Simulation summary

| compound | symmetry | system | method | remark | result | measured |
|---|---|---|---|---|---|---|
| Zn₃Al₂SnO₈ | Cm | - | r2SCAN+D3(BJ)-ATM | - | computed max. energy gap near EF 2.348 eV; computed gap between the highest occupied and lowest unoccupied levels 2.348 eV | - |
| Li₂TaNbO₆ | R3 | neutral vacancy on the Li sublattice (site 2 of 2), 40 atoms per supercell | HSE06 | - | computed max. energy gap near EF 4.239 eV; computed gap between the highest occupied and lowest unoccupied levels 0.000 eV; net spin magnetic moment per cell 1 μB; maximum local spin moment 0.164 μB | - |
| BaAg2TiS4 | I222 | - | PBEsol | - | computed max. energy gap near EF 0.290 eV; computed gap between the highest occupied and lowest unoccupied levels 0.290 eV | - |
| ordered In₀.₅Ga₁.₅O₃ | R3 | Ga-site Mg (site 1 of 3), 1/12 substitution | revPBE | - | computed max. energy gap near EF 2.426 eV; computed gap between the highest occupied and lowest unoccupied levels 0.000 eV | In0.5Ga1.5O3 (alloy): band gap 4.55 eV (PLD film) |
| InGaBP3 | P3m1 | neutral Ga vacancy, 24-atom cell | PBE0 | - | computed max. energy gap near EF 0.406 eV; computed gap between the highest occupied and lowest unoccupied levels 0.000 eV | - |
| LiAlO2 | P41212 | neutral O vacancy, 32-atom cell | HSE06@PBE | - | computed max. energy gap near EF 4.610 eV; computed gap between the highest occupied and lowest unoccupied levels 4.610 eV | - |
| WSSe | P3m1 | - | HSE06 | - | computed max. energy gap near EF 1.161 eV; computed gap between the highest occupied and lowest unoccupied levels 1.161 eV | WSSe (P3m1): optical gap 1.89 eV (film, 1 layer, 4 K, reflectance contrast and photoluminescence) |
| MgZn2O3 | P21 | La substituting for Mg, 1 in 4 | PBE | - | computed max. energy gap near EF 1.207 eV; computed gap between the highest occupied and lowest unoccupied levels 0.000 eV | MgZn2O3 (alloy, P63mc): band gap 3.99 eV (film, optical transmission) |
| CeHgO₃ | R32 | neutral vacancy on the Hg sublattice, 30 atoms per supercell | r2SCAN0 | doubtful: the moment doesn't fit the electron count, so bands are partly filled on this k-mesh | computed max. energy gap near EF 2.345 eV; computed gap between the highest occupied and lowest unoccupied levels 0.000 eV; net spin magnetic moment per cell 1 μB; maximum local spin moment 0.365 μB | - |
| ordered AlP₀.₇₅As₀.₂₅ | Amm2 | - | HSE06 | - | computed max. energy gap near EF 2.052 eV; computed gap between the highest occupied and lowest unoccupied levels 2.052 eV | - |
| ordered Ge₂.₅Si₀.₅N₄ | Pm | - | LDA | - | computed max. energy gap near EF 2.638 eV; computed gap between the highest occupied and lowest unoccupied levels 2.638 eV | - |
| ordered Sn₀.₂₅Si₀.₇₅O₂ | C2 | Si-site Al (site 1 of 2), 1/6 substitution | HSE06 | - | computed max. energy gap near EF 4.629 eV; computed gap between the highest occupied and lowest unoccupied levels 0.000 eV; net spin magnetic moment per cell 1 μB; maximum local spin moment 0.159 μB | - |
| K₄ZnAs₂ | R3̄m | - | PBE0 | - | computed max. energy gap near EF 2.225 eV; computed gap between the highest occupied and lowest unoccupied levels 2.225 eV | - |
| ScPb₂NbO₆ | Amm2 | neutral vacancy on the O sublattice (next to 2 Sc), 30 atoms per supercell | PBE | - | computed max. energy gap near EF 1.657 eV; computed gap between the highest occupied and lowest unoccupied levels 1.078 eV | undoped ScPb2NbO6 (alloy, Pm-3m): band gap 3.2 eV (optical absorption edge) |
| Li₄H₃ZnN₃ | Imm2 | N-site C (site 1 of 2), with 8.33% carbon | HSE03 | - | computed max. energy gap near EF 1.536 eV; computed gap between the highest occupied and lowest unoccupied levels 1.078 eV; net spin magnetic moment per cell 1 μB; maximum local spin moment 0.371 μB | - |
| In2Ga3AlAs6 | Pm | - | HSE06@PBE | - | computed max. energy gap near EF 0.940 eV; computed gap between the highest occupied and lowest unoccupied levels 0.940 eV | - |